DFT results

vacancy-ordered double perovskite K2PdCl6 (Fm-3m); r2SCAN+rVV10; density 2.97 g/cm³; energy above competing phases -117 meV/atom; cohesive energy 3.04 eV/atom
needle-like SrHfSe3 (Pnma, No. 62); r2SCAN+rVV10; formation energy -1.88 eV/atom
BaH2 (P4/nmm, No. 129); r2SCAN+rVV10; highest vibration at Γ, without the longitudinal shift 1006 cm⁻¹; frequency of the strongest infrared line 461 cm⁻¹; share of the strongest infrared line in the strength of all 37 %; strength of the strongest infrared line 2450 km/mol per formula unit; strength per volume of all the infrared lines 118.82 km/mol per Å³
LiAlF4 (P4/mmm, No. 123); r²SCAN (remark: without LO-TO splitting); highest zone-center phonon 888 cm-1
Li2MoO4 (Pmn2_1, No. 31); r2SCAN+rVV10; magnetic moment 0.00 μB/atom
K2Na2BeP2 (R-3m), gap: HSE06, wavelength: 589, thickness: 500; r2SCAN with independent particles and HSE06's gap, where absorption reaches 1 per μm; photon energy at which absorption reaches 1 per μm 2.27 eV
KLuMg(CN2)F4 (Pnma); HSE06, on the structure from r2SCAN; electronic permittivity in HSE06 2.40
KTlWO4 (P-1); r2SCAN+rVV10; formation energy -2.07 eV/atom
CsLuZnSe3 (Cmcm, No. 63); a calculation of effective masses (r2SCAN on HSE06's structure, without spin-orbit coupling); hole mass in the lightest direction 0.29 mₑ; hole mass in the heaviest direction 7.11 mₑ; holes' distance to the next band at their edge 0.09 eV; electrons' least distance to the next band, among the states near their edge 0.26 eV; holes' least distance to the next band, among the states near their edge 0.02 eV; mean mass of the heavier carrier in r2SCAN 0.70 mₑ
quaternary Heusler MnFeCoSi; r2SCAN+rVV10; largest atomic moment 2.80 μB; magnetisation 1.09 T; size of the spin polarisation at Fermi level 99 %; lead of parallel spins over the best other order 65 meV per magnetic atom [experimental value: ordered moment 2.22 μB (polycrystal, for Mn, 295 K, XMCD sum rules), saturation moment per atom 1.025 μB (5 K, SQUID magnetometry)]
Li2ZrN2 (P-3m1, No. 164); r²SCAN; least direct gap in r2SCAN, from whose bands the model starts 2.84 eV
Ti5Si3O (P6_3/mcm, No. 193); r²SCAN; phonon-limited resistivity at 300 K along the best direction in r2SCAN 28.56 μΩ cm; ratio of the highest to the lowest resistivity by direction in r2SCAN 2.77; phonon-limited resistivity at 77 K by Ziman's formula in r2SCAN 4.26 μΩ cm; rise of the phonon-limited resistivity with temperature at 300 K in r2SCAN 0.411 % per K; Drude lifetime of the electrons at 300 K in r2SCAN 14.3 fs; plasma energy in r2SCAN 2.63 eV
KB5C (P4mm, No. 99); r²SCAN; formation energy -0.20 eV/atom
SiB4P3 (P-43m, No. 215); anisotropic Eliashberg theory in PBEsol; superconducting temperature by anisotropic Eliashberg theory 4.1 K
CaCl2-type CaBr2 (Pnnm, No. 58); rev-vdW-DF2; calculated band gap 4.45 eV
TiMnGe (Pnma, No. 62); r²SCAN; volume 15.1 Å³/atom